{"formula": "Sb", "sg": "Im-3m, cubic", "xc": "SevenNet-l3i5 (machine-learned potential)", "cell volume per atom [Å^3/atom]": 27.4, "experiment": "Sb (R-3m): volume = 30.21 Å³/atom (299 K, diffraction)"}
{"formula": "HfSc2Pt2Ag3", "sg": "Amm2", "case": "at 10 GPa", "xc": "MACE-MPA-0 (machine-learned potential)", "cell volume per atom [Å^3/atom]": 17.7}
{"formula": "TiTaIrNi5", "sg": "Pmm2, orthorhombic", "case": "ε_biax = -1.5% in the (010) plane", "xc": "DFT-r2SCAN", "cell volume per atom [Å^3/atom]": 12.1}
{"formula": "CdHg2S2Se", "sg": "Cmc21", "xc": "Stillinger-Weber (force field)", "cell volume per atom [Å^3/atom]": 26.0}
{"formula": "Sc3Pd2Al4", "sg": "P-6", "xc": "rMS-RPBEl", "cell volume per atom [Å^3/atom]": 18.2}
{"formula": "TiGeO4", "sg": "I-4m2, tetragonal", "xc": "DFT-PBEsol", "cell volume per atom [Å^3/atom]": 11.0}
{"formula": "La4SnSbTe2", "sg": "P2/m", "xc": "DFT-PBEsol", "cell volume per atom [Å^3/atom]": 33.4}
{"formula": "C7H6N4Te3", "sg": "P-1, triclinic", "xc": "r2SCAN+D3(BJ)", "cell volume per atom [Å^3/atom]": 14.6}
{"formula": "In5N4P", "sg": "R3m, rhombohedral", "xc": "MACE-MPA-0 (machine-learned potential)", "cell volume per atom [Å^3/atom]": 17.9}
{"formula": "TaW6Mo", "sg": "P4/mmm, tetragonal", "xc": "r2SCAN+rVV10", "cell volume per atom [Å^3/atom]": 16.0}
{"formula": "In3Au2Sb3P2", "sg": "C2/m, monoclinic", "xc": "PET-MAD-S 1.6 (machine-learned potential)", "cell volume per atom [Å^3/atom]": 23.2}
{"formula": "ZrTi3Co2Si2", "sg": "Pm, monoclinic", "xc": "DFT-r2SCAN", "cell volume per atom [Å^3/atom]": 15.0}